Benchmark for orthoferrite EuFeO3 (Pnma)

Volume. Calculations give 11.62 Å³/atom with r2SCAN+U. In the lab it is 11.57 Å³/atom (diffraction).

Formation energy. Calculations give -2.512 eV/atom with r2SCAN+U. In the lab it is -1281 kJ/mol, or -2.655 eV/atom (formation enthalpy, compiled experimental thermochemistry).

Density. Calculations give 7.31 g/cm³ with r2SCAN+U. In the lab it is 7.34 g/cm³ (orthorhombic) and 7.333 g/cm³ (perovskite, from unit-cell volume).